Computed values

Within PBEsol, CaZn5O6 (R3, no. 146) is found to have a conduction-band effective mass of 0.20 m0.
As measured, unstrained SiO2 (P42/mnm) has a volume of 7.76 Å³/atom (diffraction). stishovite (SiO2) (P42/mnm, no. 136) (-2.4% uniaxial strain along [110]) was studied in MACE-MPA-0 (machine-learned potential), where its atomic volume equals 8.0 Å³ per atom.
LaYCr2O6 (P4/mmm, no. 123) was studied in SevenNet-0 (machine-learned potential) (remark: not the ground state), where its shear modulus (VRH average) equals 69.90 GPa, its aggregate Young's modulus Y (VRH) equals 186.7 GPa, its C11 equals 322.2 GPa, its C12 equals 124.2 GPa, its C13 equals 119.4 GPa and its C33 equals 330.4 GPa.
WMo3Se2Te6 (Imm2, no. 44) was studied in rVV10, where its lattice parameter along the a axis equals 3.536 Å, its b lattice parameter equals 28.18 Å, its lattice parameter c equals 6.114 Å, its mass density equals 7.607 g cm⁻³, its average nearest-neighbor distance ⟨dNN⟩ equals 2.702 Å and its minimum distance from W to its nearest neighbors equals 2.752 Å.
NbTa2 (P-3m1, no. 164) was studied in r2SCAN, where its atomic volume equals 18.7 Å³ per atom.
SnPb4Ge5 (I-4, no. 82) was studied in LDA (remark: doubtful: it includes the strain energy of another functional's geometry), where its ΔHf equals 0.22 eV atom⁻¹.
Within PET-OMat-S (machine-learned potential), ZrTiO4 (C2/m, no. 12) (-0.75% biaxial strain in the (010) plane) is found to have a min. optical phonon freq. at Γ (imag. as negative) of 103.0 cm^-1.
Within r2SCAN+SOC, Zn4ZrBi2As2 (P4/mmm, no. 123) is found to have an atomic volume of 23.2 Å³ per atom.
Within LAK, VOCl (Pmmn, no. 59) (-1.6% biaxial strain in the (001) plane) is found to have a net spin moment of 0.67 μB per atom.
Fe4CoPt2Ni (R3m, no. 160) was studied in EAM (force field) (remark: without LO-TO splitting), where its highest-frequency Γ mode without LO–TO splitting equals 281 cm^-1.
As measured, Sb2SSe2 (alloy, Pnma) has a band gap of 1.25 eV (nanostructure, optical absorption). Within GW (G0W0@PBE), Sb2SSe2 (P3m1, no. 156) (at 3 GPa) (remark: doubtful: the step to a band edge, which was taken from another method's bands, may not hold here) is found to have a theoretical band gap of 0.38 eV.
YLuScAlO6 (R3, no. 146) was studied in r2SCAN0, where its theoretical band gap equals 7.35 eV.